First-principles data

HSE06@PBE run on orthorhombic MgHg2ZnSe4 (magnesium mercury zinc selenide) in Pmm2, on the lattice of MgHg2ZnS4 finished: calculated band gap = 1.3 eV
DFT (LDA) run on tetragonal intermetallic IrCo2NiPt4 in P4/mmm finished: calculated band gap = 0.0 eV
LDA+U run on cubic intermetallic Nd3Tl in Pm-3m finished: density of states within about 0.2 eV of the Fermi level = 0.983 states/eV per atom, mean Fermi velocity = 3.095 10⁵ m/s, spin polarisation near the Fermi level = 14.37 %, largest spin moment on one atom = 3.261 μB
DFT-PBEsol run on rhombohedral Li2TaNbO6 (lithium tantalum niobium oxide) in R-3, +3% uniaxial strain along [11-20] finished: mean transverse strain = -0.619 %
DFT-PBEsol run on rhombohedral VHf3N4 (vanadium hafnium nitride) in R-3m, at 1.5 GPa finished: density of states within about 0.2 eV of the Fermi level = 0.444 states/eV per atom
DFT-r2SCAN run on orthorhombic Nb2CSi in Pmmn, at 12 GPa finished: volume = 13 Å³/atom
PET-OMat-S (machine-learned potential) run on trigonal TiVC (titanium vanadium carbide) in P3m1 finished: shear modulus (Hill average) = 59.86 GPa, Young's modulus (Hill average) = 161.1 GPa, elastic constant C11 = 363.8 GPa, elastic constant C12 = 100.4 GPa, elastic constant C13 = 76.11 GPa, elastic constant C33 = 335.3 GPa
DFT (LDA) run on hexagonal BiGaO3 (bismuth gallium oxide) in P6_3/mmc finished: volume = 13 Å³/atom
DFT-PBEsol run on monoclinic Ga3AlP3As in Cm, +1.5% biaxial strain in the (010) plane finished: volume = 21 Å³/atom
DFT-PBEsol run on SrCoSO2 in P4/mmm finished: net magnetic moment = 0.0 μB/atom
PET-OMat-S+D3(BJ) (machine-learned potential) run on HfTi2VO8 in Cm finished: shear modulus (Hill average) = 51.09 GPa, Young's modulus (Hill average) = 139.0 GPa, Poisson's ratio (Hill average) = 0.360, longitudinal speed of sound in a polycrystal = 6.865 km/s, transverse speed of sound in a polycrystal = 3.209 km/s, elastic Debye temperature = 461.8 K
DFT-PBE run on monoclinic intermetallic Er9Ho3Mn2Bi4 in Pm finished: volume = 28 Å³/atom
MACE-MPA-0 (machine-learned potential) run on orthorhombic intermetallic Nb4Ga3Al in Pmmm finished: shear modulus (Hill average) = 45.75 GPa, Young's modulus (Hill average) = 126.1 GPa
DFT-PBEsol run on orthorhombic NaLaZr2O6 (sodium lanthanum zirconium oxide) in Imm2 finished: lowest optical phonon at the zone centre (negative if imaginary) = -46.04 cm⁻¹, mean electronic relative permittivity = 4.840, long-wavelength refractive index (mean over directions) = 2.200
PET-MAD-S 1.6 (machine-learned potential) run on TaW3CN3 in P3m1 finished: volume = 10 Å³/atom
DFT-PBEsol run on Si2GeO6 in C2, -1% biaxial strain in the (001) plane finished: longest distance from Ge to its first shell of neighbours = 1.760 Å, strain normal to the (001) plane = 0.382 %
DFT-PBE run on Sn2NF4I in Pmmm finished: density of states within about 0.2 eV of the Fermi level = 0.806 states/eV per atom
LAK run on Ba2ZrTiO6 in Fm-3m finished: volume = 14 Å³/atom
DFT-PBE run on wurtzite BP, +1.5% uniaxial strain along [11-20] finished: volume = 12 Å³/atom; vs experiment: unstrained BP (F-43m): volume 11.68 Å³/atom (diffraction)
WC run on monoclinic Mg3Zn5O8 (magnesium zinc oxide) in Pm, +2% biaxial strain in the (001) plane finished: volume = 12 Å³/atom
MACE-MPA-0 (machine-learned potential) run on rhombohedral Zr3TiN4 (zirconium titanium nitride) in R-3m finished: volume = 12 Å³/atom
DFT-PBE run on hexagonal intermetallic Sr2Ag5Zn5 in P6mm, +1.5% biaxial strain in the (0001) plane finished: lattice constant a = 5.824 Å, lattice constant c = 8.626 Å, density = 6.824 g/cm³, mean distance to the nearest neighbour = 2.790 Å, shortest distance from Sr to its first shell of neighbours = 3.363 Å, longest distance from Sr to its first shell of neighbours = 3.678 Å
DFT-PBEsol run on tetragonal intermetallic CoRuAl2 in P4/mmm, at 6 GPa finished: volume = 12 Å³/atom
PET-MAD-S 1.6+D3(BJ) (machine-learned potential) run on Mg3Cd5Te8 in Pm finished: bulk modulus = 39 GPa
DFT-PBEsol run on Co3Pd in P-3m1, +3% uniaxial strain along [0001] finished: lattice constant a = 2.543 Å, lattice constant c = 33.66 Å, density = 9.982 g/cm³, mean distance to the nearest neighbour = 2.487 Å, shortest distance from Co to its first shell of neighbours = 2.442 Å, longest distance from Co to its first shell of neighbours = 2.674 Å
PET-MAD-S 1.6 (machine-learned potential) run on trigonal Ba2MgBr6 (barium magnesium bromide) in P-3m1 finished: lowest optical phonon at the zone centre (negative if imaginary) = -152.8 cm⁻¹
DFT-HSE06 run on ZrTiO4 in Pmma, -3% biaxial strain in the (001) plane finished: calculated band gap = 3.9 eV; vs experiment: unstrained ZrTiO4 (alloy, Pbcn): band gap 3.65 eV (diffuse reflectance at room temperature)
DFT-r2SCAN run on ceria (CeO2) in Fm-3m, +4.5% uniaxial strain along [111] finished: energy relative to the unstrained cell = 11.14 meV/atom, uniaxial stress, positive in tension = 5.967 GPa
mBJ run on tetragonal Y2ScAlN4 (yttrium scandium aluminum nitride) in I4/mmm finished: calculated smallest direct gap = 1.446 eV
DFT-HSE06 run on Ba2FeNbO6 in P4/mmm, P4/mmm order with 33% unlike pairs (remark: not the ground state) finished: net magnetic moment = 0.5 μB/atom
rev-vdW-DF2 run on 2H-MoTe2 in P63/mmc, -1.5% biaxial strain in the (0001) plane finished: lattice constant a = 3.481 Å, lattice constant c = 14.17 Å, density = 7.839 g/cm³, mean distance to the nearest neighbour = 2.722 Å, shortest distance from Mo to its first shell of neighbours = 2.722 Å, longest distance from Mo to its first shell of neighbours = 2.722 Å; vs experiment: unstrained MoTe2 (2H, P63/mmc): a = 3.519, c = 13.964 Å (slightly Te-deficient, MoTe2-x with x 0.01-0.1); unstrained MoTe2 (hexagonal, P63/mmc): density 7.7 g/cm³ (298 K)
DFT-PBE run on tetragonal Tl2Ba2CuO6 (remark: doubtful) finished: density of states within about 0.4 eV of the Fermi level = 0.122 states/eV per atom